DFT results

| Formula | Space group | System | Theory | Result | observed |
|---|---|---|---|---|---|
| Y₂CaP | R3̄m | - | r2SCAN meta-GGA | lattice parameter a 3.925 angstrom; cell parameter along the c axis 28.79 angstrom; crystal density 3.228 g/cm³; mean nearest-neighbour distance 3.042 angstrom | - |
| nickel monoboride (NiB) | Cmcm | -1.5% uniaxial strain along [010] | r2SCAN meta-GGA | lattice parameter a 2.941 angstrom; cell parameter along the b axis 7.198 angstrom; cell parameter along the c axis 2.970 angstrom; crystal density 7.344 g/cm³; mean nearest-neighbour distance 1.916 angstrom; distance from boron to the closest atom in its first coordination shell 1.778 angstrom | NiB (oC8, Cmcm): a = 2.93 Å (on the paper's own axes); unstrained NiB (CrB type, Cmcm): density 7.13 g/cm³ |
| HfNbAg | P4/nmm | - | r2SCAN meta-GGA | lattice parameter a 3.410 angstrom; cell parameter along the c axis 9.729 angstrom; crystal density 11.13 g/cm³; mean nearest-neighbour distance 2.867 angstrom | - |
| CdZn2HgSeTe3 | Cm | +2% biaxial strain in the (001) plane | HSE06 hybrid DFT | lattice parameter a 9.000 angstrom; cell parameter along the b axis 8.966 angstrom; cell parameter along the c axis 6.138 angstrom; crystal density 6.072 g/cm³; mean nearest-neighbour distance 2.640 angstrom; distance from tellurium to the closest atom in its first coordination shell 2.682 angstrom | - |
| fluorite-type strontium dichloride | Fm3̄m | +2.4% biaxial strain in the (111) plane | r2SCAN meta-GGA | lattice parameter a 7.043 angstrom; crystal density 3.019 g/cm³; mean nearest-neighbour distance 2.982 angstrom; distance from chlorine to the closest atom in its first coordination shell 2.982 angstrom; d_max from Cl to its first coordination shell 3.072 angstrom; ε_zz (z normal to the (111) plane) -2.756 % | unstrained SrCl2 (cF12, Fm-3m): a = 6.97 Å; unstrained SrCl2 (cubic, Fm-3m): density 3.052 g/cm³ (298 K) |
| RhPrSi | P4/nmm | - | DFT (PBEsol) | lattice parameter a 4.035 angstrom; cell parameter along the c axis 7.001 angstrom; crystal density 7.921 g/cm³; mean nearest-neighbour distance 2.627 angstrom | - |
| Cu₃NiSc₄ | P4/mmm | - | r2SCAN meta-GGA | lattice parameter a 3.215 angstrom; cell parameter along the c axis 12.85 angstrom; crystal density 5.364 g/cm³; mean nearest-neighbour distance 2.775 angstrom | - |
| 1T-PtS2 | P-3m1 | at 1.5 GPa | r²SCAN+D3(BJ) | lattice parameter a 3.553 angstrom; cell parameter along the c axis 4.838 angstrom; crystal density 8.137 g/cm³; mean nearest-neighbour distance 2.383 angstrom; distance from sulfur to the closest atom in its first coordination shell 2.383 angstrom; d_max from S to its first coordination shell 2.383 angstrom | PtS2 (Cd(OH)2 type, P-3m1) at ambient pressure: a = 3.543, c = 5.039 Å (293 K, X-ray powder diffraction); PtS2 (P-3m1) at ambient pressure: density 7.85 g/cm³ (300 K) |
| CuSi₂P₃ | Imm2 | - | r2SCAN meta-GGA | lattice parameter a 3.680 angstrom; cell parameter along the b axis 11.02 angstrom; cell parameter along the c axis 5.266 angstrom; crystal density 3.306 g/cm³; mean nearest-neighbour distance 2.234 angstrom; distance from copper to the closest atom in its first coordination shell 2.258 angstrom | - |
| scheelite scandium orthovanadate | - | - | r2SCAN meta-GGA | lattice parameter a 4.851 angstrom; cell parameter along the c axis 10.62 angstrom; crystal density 4.250 g/cm³; mean nearest-neighbour distance 1.804 angstrom; distance from vanadium to the closest atom in its first coordination shell 1.727 angstrom; d_max from V to its first coordination shell 1.727 angstrom | ScVO4 (I41/amd): density 3600 kg/m³ |
| barium metatantalate (BaTa₂O₆) | C2/m | - | r2SCAN meta-GGA | lattice parameter a 9.927 angstrom; cell parameter along the b axis 3.901 angstrom; cell parameter along the c axis 7.873 angstrom; crystal density 7.008 g/cm³; mean nearest-neighbour distance 1.968 angstrom; lattice angle β of the conventional cell 112.3 ° | BaTa2O6 (hexagonal, P6/mmm): density 7.65 g/cm³ (experimental density) |
| ZnPtSr₂ | Amm2 | - | r2SCAN meta-GGA | lattice parameter a 4.454 angstrom; cell parameter along the b axis 4.514 angstrom; cell parameter along the c axis 11.37 angstrom; crystal density 6.329 g/cm³; mean nearest-neighbour distance 2.870 angstrom | - |
| MgCaS₂ | P4/mmm | +3.6% biaxial strain in the (001) plane | HSE06 hybrid DFT | lattice parameter a 4.013 angstrom; cell parameter along the c axis 5.393 angstrom; crystal density 2.458 g/cm³; mean nearest-neighbour distance 2.696 angstrom; distance from sulfur to the closest atom in its first coordination shell 2.696 angstrom; d_max from S to its first coordination shell 2.837 angstrom | - |
| AuNiAgIn | F222 | - | DFT (PBEsol) | lattice parameter a 5.630 angstrom; cell parameter along the b axis 5.603 angstrom; cell parameter along the c axis 8.106 angstrom; crystal density 12.43 g/cm³; mean nearest-neighbour distance 2.802 angstrom; average nearest-neighbor distance around Ag (CN = 12) 2.827 angstrom | - |
| GaZnAgSr | Cm | - | r2SCAN meta-GGA | lattice parameter a 7.734 angstrom; cell parameter along the b axis 4.466 angstrom; cell parameter along the c axis 6.073 angstrom; crystal density 5.782 g/cm³; mean nearest-neighbour distance 2.789 angstrom; average nearest-neighbor distance around Ag (CN = 6) 2.714 angstrom | - |
| Hg3SSe2 | P3m1 | - | r2SCAN meta-GGA | lattice parameter a 4.310 angstrom; cell parameter along the c axis 21.17 angstrom; crystal density 7.721 g/cm³; mean nearest-neighbour distance 2.629 angstrom; distance from mercury to the closest atom in its first coordination shell 2.571 angstrom; d_max from Hg to its first coordination shell 2.695 angstrom | - |
| Ag₂RbFrTe₂ | C2/m | - | HSE06 hybrid DFT | lattice parameter a 8.394 angstrom; cell parameter along the b axis 4.849 angstrom; cell parameter along the c axis 11.00 angstrom; crystal density 5.779 g/cm³; mean nearest-neighbour distance 3.172 angstrom; average nearest-neighbor distance around Ag (CN = 3) 2.799 angstrom | - |
| γ′-tetrairon mononitride | Pm3̄m | - | r2SCAN meta-GGA | lattice parameter a 3.793 angstrom; crystal density 7.221 g/cm³; mean nearest-neighbour distance 2.054 angstrom; average nearest-neighbor distance around Fe (CN = 2) 2.093 angstrom | a = 3.8 Å (γ' (cubic)), density 7.21 g/cm³ (roaldite, γ') |
| GaCuI₄ | I4̄ | at 1 GPa | HSE06 hybrid DFT | lattice parameter a 6.134 angstrom; cell parameter along the c axis 11.44 angstrom; crystal density 4.947 g/cm³; mean nearest-neighbour distance 2.574 angstrom; distance from gallium to the closest atom in its first coordination shell 2.565 angstrom; d_max from Ga to its first coordination shell 2.565 angstrom | GaCuI4 (I-4) at ambient pressure: a = 6.123, c = 11.497 Å (diffraction) |
| B2 InNi | - | - | r2SCAN meta-GGA | lattice parameter a 3.117 angstrom; crystal density 9.513 g/cm³; mean nearest-neighbour distance 2.699 angstrom; average nearest-neighbor distance around Ni (CN = 8) 2.699 angstrom | a = 3.099 Å (CsCl type) |
| BN | P-6m2 | -1.5% uniaxial strain along [1-100] | r²SCAN+rVV10 | lattice parameter a 2.474 angstrom; crystal density 2.368 g/cm³; mean nearest-neighbour distance 1.428 angstrom; distance from boron to the closest atom in its first coordination shell 1.428 angstrom; d_max from B to its first coordination shell 1.439 angstrom; strain averaged over the two transverse directions 0.152 % | unstrained BN (phase not stated): density 2.27 g/cm³ (theoretical density); unstrained BN (α, hexagonal, P-6m2): a = 2.504, c = 6.661 Å |
| K₄SiGeP₄ | I222 | -2% uniaxial strain along [001] | r2SCAN meta-GGA | lattice parameter a 6.218 angstrom; cell parameter along the b axis 6.932 angstrom; cell parameter along the c axis 12.76 angstrom; crystal density 2.302 g/cm³; mean nearest-neighbour distance 2.683 angstrom; distance from germanium to the closest atom in its first coordination shell 2.346 angstrom | - |
| NbO | Pm-3m | at 2.5 GPa | r2SCAN meta-GGA | lattice parameter a 4.204 angstrom; crystal density 7.301 g/cm³; mean nearest-neighbour distance 2.102 angstrom; distance from oxygen to the closest atom in its first coordination shell 2.102 angstrom; d_max from O to its first coordination shell 2.102 angstrom; dilatation ΔV/V -0.933 % | NbO (cubic, Pm-3m) at ambient pressure: density 7.3 g/cm³ (theoretical density); NbO (vacancy-ordered rocksalt (NbO), Pm-3m) at ambient pressure: a = 4.21 Å |
| ScRbS₂O₈ | P3̄m1 | - | r2SCAN meta-GGA | lattice parameter a 5.261 angstrom; cell parameter along the c axis 7.982 angstrom; crystal density 2.799 g/cm³; mean nearest-neighbour distance 1.657 angstrom | - |
| TiTa2W3 | P2/m | - | r2SCAN meta-GGA | lattice parameter a 2.790 angstrom; cell parameter along the b axis 4.513 angstrom; cell parameter along the c axis 7.885 angstrom; crystal density 16.07 g/cm³; mean nearest-neighbour distance 2.753 angstrom; lattice angle β of the conventional cell 90.54 ° | - |
| PbSn2ZnS4 | Cm | +1.5% biaxial strain in the (100) plane | r2SCAN meta-GGA | lattice parameter a 15.24 angstrom; cell parameter along the b axis 4.030 angstrom; cell parameter along the c axis 7.000 angstrom; crystal density 5.093 g/cm³; mean nearest-neighbour distance 2.487 angstrom; distance from lead to the closest atom in its first coordination shell 2.734 angstrom | - |
| SnVS₂Se₂ | P3̄m1 | -2% biaxial strain in the (0001) plane | rVV10 | lattice parameter a 3.546 angstrom; cell parameter along the c axis 12.09 angstrom; crystal density 4.940 g/cm³; mean nearest-neighbour distance 2.560 angstrom; distance from sulfur to the closest atom in its first coordination shell 2.572 angstrom; d_max from S to its first coordination shell 2.572 angstrom | - |
| La₃NOS₂ | C2/m | - | r2SCAN meta-GGA | lattice parameter a 15.88 angstrom; cell parameter along the b axis 4.091 angstrom; cell parameter along the c axis 10.07 angstrom; crystal density 5.237 g/cm³; mean nearest-neighbour distance 2.508 angstrom; lattice angle β of the conventional cell 97.74 ° | - |
| AgIn5 | P4/mmm | - | r2SCAN meta-GGA | lattice parameter a 3.284 angstrom; cell parameter along the c axis 13.55 angstrom; crystal density 7.751 g/cm³; mean nearest-neighbour distance 3.152 angstrom | - |
| AcCsTeSe | R3m | - | r2SCAN meta-GGA | lattice parameter a 4.737 angstrom; cell parameter along the c axis 26.43 angstrom; crystal density 5.495 g/cm³; mean nearest-neighbour distance 3.352 angstrom; distance from tellurium to the closest atom in its first coordination shell 3.347 angstrom; d_max from Te to its first coordination shell 3.347 angstrom | - |
| Na₂RbSbO₄ | I4̄2m | +1% biaxial strain in the (001) plane | r2SCAN meta-GGA | lattice parameter a 6.011 angstrom; cell parameter along the c axis 7.572 angstrom; crystal density 3.851 g/cm³; mean nearest-neighbour distance 2.130 angstrom; distance from rubidium to the closest atom in its first coordination shell 2.899 angstrom; d_max from Rb to its first coordination shell 3.129 angstrom | - |
| Al₅PtMg | P4/mmm | - | r2SCAN meta-GGA | lattice parameter a 4.227 angstrom; cell parameter along the c axis 6.756 angstrom; crystal density 4.874 g/cm³; mean nearest-neighbour distance 2.642 angstrom | - |